IrGa (space group Pnma) by BEEF-vdW => V/N 15.5 Å³ per atom [expt.: IrGa (Pm-3m): volume = 13.55 Å³/atom (diffraction)]
Lu4S2TeSeH4 (space group C2/m) by PBEsol => calculated direct band gap 1.681 eV
NiWS4 (space group P2/c) by PBEsol => lowest optical phonon frequency at Γ (imaginary shown as negative) 27.84 cm-1
PdNiIn2 (space group Fm-3m) by r²SCAN => ρ(300 K) 10.9 μΩ·cm
Zn3STe2 (space group P3m1) by Stillinger-Weber (force field) => C44 25.58 GPa, Poisson's ratio νH in the Hill approximation 0.329, longitudinal sound velocity vl (polycrystalline) 4.889 km s⁻¹, transverse sound velocity vt of the polycrystalline aggregate 2.468 km s⁻¹, Debye temperature (elastic) 279.9 K
Cu3AgCl4 (space group I-42m), +0.8% biaxial strain in the (001) plane by GW (G₀W₀@HSE06) => calculated band gap Eg 2.46 eV
ZrMnZn4 (space group F-43m) by HSE06 => N(E) within ~0.2 eV of EF 0.474 states/eV per atom, spin polarization P close to the Fermi level -41.03 %, maximum spin magnetic moment on a single atom 4.080 μB
RbSnAs (space group R3m), on the lattice of KSnAs by MS2 => calculated direct band gap 0.863 eV
TaMo2VSi4 (space group Pmm2) by r²SCAN => calculated band gap Eg 0.00 eV
Ca2AuN (space group R-3m), on the lattice of Ba2AuN by CAM-B3LYP => calculated direct band gap 3.952 eV
Zn3Al (space group P-6m2) by MACE-MPA-0 (machine-learned potential) (remark: doubtful: the cell is unstable against strain in DFT) => VRH shear modulus G 13.57 GPa, Hill Young's modulus EH 38.14 GPa, C11 104.3 GPa, C12 60.09 GPa, C13 54.00 GPa, C33 74.92 GPa
SrYAgS2Se (space group Cmcm) by r²SCAN => CBM effective mass 0.82 m_0